Calculated properties

According to GGA-PBEsol, Ba3Mg3In2Ga (space group P-62m, #189) has an atomic volume of 31 Å3/atom.
At the optB88-vdW level, Pt5Cu3 (space group P4/mmm, #123) shows an atomic volume of 15 Å3/atom.
At the GGA-PBEsol level, CoNiP (space group P4/nmm, #129) shows an atomic volume of 11 Å3/atom.
At the vdW-DF-cx level, PbHg2STe2 (space group P3m1) shows an atomic volume of 33 Å3/atom.
At the MACE-MPA-0 (machine-learned potential) level, Cd2GeSe4 (space group I-4, #82) shows an atomic volume of 28 Å3/atom.
At the r²SCAN level, Cd2SnS3 (space group C2/m) (Immm order) shows an atomic volume of 22 Å3/atom.
According to GGA-PBEsol, RbHg2AlTe4 (space group I222) has an atomic volume of 36 Å3/atom.
According to SevenNet-0 (machine-learned potential), Co4PtFe (space group Pmm2) has an atomic volume of 12 Å3/atom.
According to LDA, Sc2Mn2Ga2C (space group C2/m) (at 10 GPa) has an atomic volume of 13 Å3/atom.
At the MACE-MPA-0 (machine-learned potential) level, In4Ga2AlAs7 (space group C2, #5) (-0.8% biaxial strain in the (001) plane) shows an atomic volume of 27 Å3/atom.
At the SevenNet-l3i5 (machine-learned potential) level, Ca4SnGeSe6 (space group C2/m, #12) shows an atomic volume of 26 Å3/atom.
At the GGA-PBEsol level, MgCdHg2Se4 (space group P3m1, #156) shows an atomic volume of 28 Å3/atom.
As measured, unstrained BiNbO4 (P-1) has a volume of 13.55 Å³/atom (diffraction). At the GGA-PBEsol level, BiNbO4 (bismuth orthoniobate) (space group C2/c, #15) (-0.75% biaxial strain in the (010) plane) shows an atomic volume of 13 Å3/atom.
At the PET-OMAD-S (machine-learned potential) level, LiNbO3-type zinc metatitanate (+1.2% uniaxial strain along [0001]) shows an atomic volume of 10 Å3/atom.
According to HSE, SrAsH (space group R3m, #160) (+1.5% biaxial strain in the (0001) plane) has an atomic volume of 23 Å3/atom.
At the LDA level, InCu2Sb (space group P4/mmm, #123) shows an atomic volume of 19 Å3/atom.
At the GGA-PBEsol level, SnGeSi7C3 (space group Cm) (-1.5% biaxial strain in the (001) plane) shows an atomic volume of 15 Å3/atom.
According to MACE-MPA-0 (machine-learned potential), HgMg3S3Te (space group P3m1) has an atomic volume of 27 Å3/atom.
According to GGA-PBEsol, K2MgC2O6 (space group R-3m, #166) has an atomic volume of 12 Å3/atom.
At the GGA-PBEsol level, Ta7Fe (space group I4/mmm, #139) shows an atomic volume of 17 Å3/atom.
At the BEEF-vdW level, SrCuTeO6 (space group P312) shows an atomic volume of 14 Å3/atom.
At the HSE level, Zr6ZnBi2 (space group P-62m, #189) shows an atomic volume of 23 Å3/atom.
In experiments on unstrained Rb2Cu2TiS4 (P42/mcm), the volume is 22.95 Å³/atom (153 K, diffraction). According to PET-OMat-S (machine-learned potential), Rb2Cu2TiS4 (space group P42/mcm, #132) (+0.5% biaxial strain in the (001) plane) has an atomic volume of 24 Å3/atom.
At the MS-B86bl level, TiNi7 (space group P-6m2, #187) shows an atomic volume of 11 Å3/atom.
At the EAM (force field) level, Pt5Au (space group P4/mmm, #123) shows an atomic volume of 15 Å3/atom.
At the r²SCAN level, Ru4Ir5 (space group I4/mmm) shows an atomic volume of 14 Å3/atom.
At the PET-OMat-S (machine-learned potential) level, Mg2VO3 (space group C2/m) (remark: doubtful) shows an atomic volume of 10 Å3/atom.
In experiments on PbO (Pbcm) at ambient pressure, the volume is 19.30 Å³/atom (diffraction). At the rev-vdW-DF2 level, β-plumbous oxide (space group Pbcm, #57) (at 1 GPa) shows an atomic volume of 19 Å3/atom.
Measurements on Ba3SrTa2O9 (P63/m) at ambient pressure find a volume of 16.35 Å³/atom (diffraction). According to GGA-PBEsol, Ba3SrTa2O9 (space group P63/m) (at 9 GPa) has an atomic volume of 15 Å3/atom.
Measurements on unstrained Ba2UP2O10 (C2/m) find a volume of 15.35 Å³/atom (293 K, diffraction). At the r²SCAN level, Ba2UP2O10 (space group C2/m) (+1.5% biaxial strain in the (100) plane) shows an atomic volume of 16 Å3/atom.
At the r²SCAN+SOC level, HfZn3Ga3 (space group R-3m) (-1.5% biaxial strain in the (0001) plane) shows an atomic volume of 17 Å3/atom.
Measurements on unstrained ZnP2 (P41212) find a volume of 19.99 Å³/atom (diffraction). According to GGA-PBEsol, ZnP2 (zinc diphosphide) (space group R3m, #160) (-0.5% biaxial strain in the (11-20) plane) has an atomic volume of 15 Å3/atom.